ZrGeO4 (No. 125)
functional: PBEsol0
theoretical largest E_g near the Fermi energy: 6.113 eV
theoretical electronic gap between occupied and empty levels: 6.113 eV

ordered ZnSe0.25Te0.75 (No. 38)
functional: DFT (r2SCAN)
theoretical largest E_g near the Fermi energy: 1.206 eV
theoretical electronic gap between occupied and empty levels: 1.206 eV

ordered Ge0.5Si0.5O2 (No. 4)
functional: rev-vdW-DF2
theoretical largest E_g near the Fermi energy: 4.073 eV
theoretical electronic gap between occupied and empty levels: 4.073 eV

ordered W0.5Mo0.5S2 (No. 160)
functional: DFT (LDA)
theoretical largest E_g near the Fermi energy: 0.748 eV
theoretical electronic gap between occupied and empty levels: 0.748 eV
observed: W0.5Mo0.5S2 (R3m): optical gap = 1.87 eV (nanostructure, 1 layer, 295 K, reflectance contrast)